Simulation summary

- SnZrSr₂O₆ in I4/m: SevenNet-0 (machine-learned potential) lowest zone-centre optic mode frequency (negative when imaginary) -84.35 1/cm
- PbSrF₄ in P4/nmm, on the lattice of BaPbF4: PBE+D3(BJ) computed lowest direct band-gap energy E_dir 4.299 eV
- Ta₂Al₂Pb₃BaO₁₂ in I4mm: r²SCAN+rVV10 V/N 12.3 A^3/atom
- PbCd₂O₄ in Pbam: r²SCAN calculated density 8.694 g/cc, mean nearest-neighbor separation 2.210 angstrom, length of lattice vector a 5.710 angstrom, b-axis lattice constant 9.983 angstrom, lattice constant c 3.324 angstrom, average Cd-site bond length (7 nearest neighbors) 2.459 angstrom [expt.: a = 5.671, b = 9.902 Å (on the paper's own axes)]
- VHfCu₂O₄ in P4/mmm, at 4 GPa: GGA-PBEsol volumetric change -1.777 %
- PdCo₂ in P3̄m1, -1.5% uniaxial strain along [0001]: DFT-LDA computed band-gap energy 0.00 eV
- Hf₃Si₃N₈ in R3: GGA-PBEsol E_form -1.30 eV/atom
- VCrB7C in Pm, +1.5% biaxial strain in the (001) plane: AM05 V/N 7.4 A^3/atom